Within hybrid DFT (HSE06), MgTl₂SiSe₄ in I4̄2m is found to have a V/N of 27 Å^3/atom.
Within hybrid DFT (HSE06), AgHg₂AlTe₄ in I4̄2m (at 1.5 GPa) is found to have a frequency of the lowest Γ-point optical mode (negative values denote imaginary frequencies) of 24.30 1/cm.
Within MACE-MPA-0 (machine-learned potential), TaAlW₆ in P4/mmm is found to have an E_f of 0.0 eV per atom.
Within DFT (r2SCAN), Cu₄Si in I4/m (uniaxial [001] strain of +2.25%) is found to have a cell length a of 5.574 angstrom, a c-axis lattice parameter of 3.750 angstrom, a mass density of 8.047 g/cm^3, a mean nearest-neighbour distance of 2.443 angstrom, a minimum first-shell distance around Cu of 2.443 angstrom and a maximum first-shell Cu–neighbour separation r_max of 2.591 angstrom. As measured, unstrained Cu4Si (phase not stated) has a density of 7.53 g/cm³.
Zr₂AuCd in P4mm was studied in DFT (PBEsol), where its DOS near EF (about ±0.2 eV) equals 0.422 states/eV per atom, its mean Fermi speed equals 4.568 10⁵ m/s, its Voigt–Reuss–Hill shear modulus equals 44.93 GPa, its polycrystalline Young's modulus (Hill) equals 120.0 GPa, its C11 equals 155.2 GPa and its C12 equals 115.5 GPa.
Within HSE12s, PtPd₂Cd in Cmmm is found to have a V/N of 16 Å^3/atom.
Ca2Hf3O8 in C2/m (+0.75% shear strain between [100] and [010]) was studied in r2SCAN+D3(BJ), where its direction-averaged optical dielectric constant equals 3.600 and its directionally averaged long-wavelength refractive index equals 1.897.
Within SCAN0, titania(B) ([010] axis strained by +1%, remaining dimensions unchanged) is found to have a calculated energy band gap of 5.4 eV. In the lab, TiO2 (TiO2 (B), C2/m) shows a band gap of 3.0 eV (n-type).
Within HSE03, GeSi₇C₂ in R3m ((0001) in-plane biaxial strain of -1%) is found to have a V/N of 16 Å^3/atom.
SrMgTl₂Cl₆ in R3̄ was studied in DFT (r2SCAN) (remark: doubtful), where its hole eff. mass (directional harmonic avg.) equals 3.050 m0.
lithium metasilicate in Cmc2₁ was studied in DSH, where its calculated smallest direct gap equals 9.859 eV.
Within PET-OMat-S (machine-learned potential), AgIn₅S₄Se₄ in P4̄2m is found to have a C44 of 15.86 GPa, a Voigt-Reuss-Hill Poisson ratio ν_VRH of 0.278, a longitudinal sound velocity vl (polycrystalline) of 3.066 km/s, an aggregate shear-wave velocity VS of 1.699 km/s and a θD from the mean sound velocity of 184.2 K.
Within GFN1-xTB (tight binding), SiSn in Fmmm (+0.8% biaxial strain in the (010) plane) (remark: doubtful: it relaxed to a cell whose proportions differ from the given one's by over 8%) is found to have a V/N of 28 Å^3/atom.
Within DFT (PBEsol), Y6InBiCO in F-43m is found to have a DOS near EF (about ±0.4 eV) of 0.623 states/eV per atom, a Voigt–Reuss–Hill shear modulus of 52.32 GPa, a polycrystalline Young's modulus (Hill) of 130.2 GPa, a maximum zone-centre vibrational frequency of the computational cell of 468.2 1/cm, an excess enthalpy over a mechanical mixture of Fm3̄m Y₆InBiO₂ and Fm3̄m Y₆InBiC₂ of -22.42 meV per atom and a Voigt-Reuss-Hill Poisson ratio ν_VRH of 0.244.
Within HSEsol, Hf₂SSeTe₂ in P3m1 (remark: doubtful) is found to have a calculated energy band gap of 0.3 eV.
Within PET-OMat-S (machine-learned potential), chalcostibite copper antimony disulfide (uniaxial [100] strain of +3.6%) (remark: without LO-TO splitting) is found to have an ω_max(Γ) of 322 1/cm. When CuSbS2 (orthorhombic chalcostibite, Pnma) is measured, the highest zone-centre phonon is 332 cm⁻¹ (film, Raman spectroscopy).
Within DFT (PBEsol), TaFePtPd in I4̄m2 is found to have a longitudinal sound velocity vl (polycrystalline) of 4.902 km/s, an aggregate shear-wave velocity VS of 2.514 km/s and a θD from the mean sound velocity of 345.1 K.
Within DFT (PBEsol), 10H-silicon carbide in P3m1 is found to have an εs of 11. Experiment gives SiC (phase not stated) a static permittivity of 10 (at high frequency).
Mg₃Zr in P4/mmm was studied in r2SCAN+rVV10, where its calculated energy band gap equals 0.0 eV.
Within PET-OMat-S (machine-learned potential), TiAs2 in P6422 is found to have an E_f of -0.5 eV per atom.
Within DFT (PBEsol), full-Heusler NbFe2Al in Fm-3m (-2% biaxial strain in the (110) plane) is found to have a V/N of 12 Å^3/atom.
Within DFT (PBEsol), Ti4Ni4In2BiSb in I-4 (-1.5% biaxial strain in the (001) plane, other dimensions held) is found to have a total energy per atom referenced to zero strain of 7.875 meV per atom and an avg. in-plane stress (+ = tension) of -5.091 GPa.
Within optPBE-vdW, YLu₂F₃Br₆ in C2/m is found to have an E_f of -2.9 eV per atom.
BaCa₂SiO₅ in P4̄2m was studied in DFT (PBEsol) (remark: doubtful), where its hole eff. mass (directional harmonic avg.) equals 0.843 m0.
Within DFT (LDA), VIr3 in P63/mmc is found to have an E_f of -0.5 eV per atom.
NaRb₂TlF₆ in R3̄ ((0001) in-plane biaxial strain of -2.25%) was studied in DFT (r2SCAN), where its cell length a equals 6.090 angstrom, its c-axis lattice parameter equals 15.54 angstrom, its mass density equals 5.115 g/cm^3, its mean nearest-neighbour distance equals 2.332 angstrom, its minimum first-shell distance around Na equals 2.212 angstrom and its maximum first-shell Na–neighbour separation r_max equals 2.212 angstrom.
Within LDA+U, K₂TiTeO₆ in Fm3̄m is found to have a B0 of 181 GPa.
Within DFT (PBEsol), HfCu₄Zn in F4̄3m is found to have a V/N of 13 Å^3/atom.
Within PET-MAD-S 1.6 (machine-learned potential), BAlPSb in R3m is found to have a Voigt–Reuss–Hill shear modulus of 56.18 GPa, a polycrystalline Young's modulus (Hill) of 138.1 GPa, a C11 of 170.4 GPa, a C12 of 45.47 GPa, a C13 of 34.43 GPa and a C33 of 195.2 GPa.
strontium hafnate in C2/m was studied in DFT (r2SCAN), where its mass density equals 6.910 g/cm^3, its mean nearest-neighbour distance equals 2.099 angstrom, its lattice constant b equals 3.871 angstrom, its c-axis lattice parameter equals 6.762 angstrom, its conventional unit cell angle β equals 96.54 deg and its mean Hf–neighbor distance (6 nearest neighbors) equals 2.110 angstrom. In experiments on SrHfO3 (perovskite), the density is 7.74 g/cm³ (from unit-cell volume).
Within mTASK, rocksalt rubidium iodide is found to have a calculated energy band gap of 8.1 eV. As measured, RbI (Fm-3m) has a band gap of 6.15 eV (NaCl structure).
Al₃BNP₃ in Cm was studied in SOGGA, where its Voigt–Reuss–Hill shear modulus equals 57.24 GPa, its polycrystalline Young's modulus (Hill) equals 145.7 GPa, its Voigt-Reuss-Hill Poisson ratio ν_VRH equals 0.273, its longitudinal sound velocity vl (polycrystalline) equals 8.261 km/s, its aggregate shear-wave velocity VS equals 4.616 km/s and its θD from the mean sound velocity equals 615.6 K.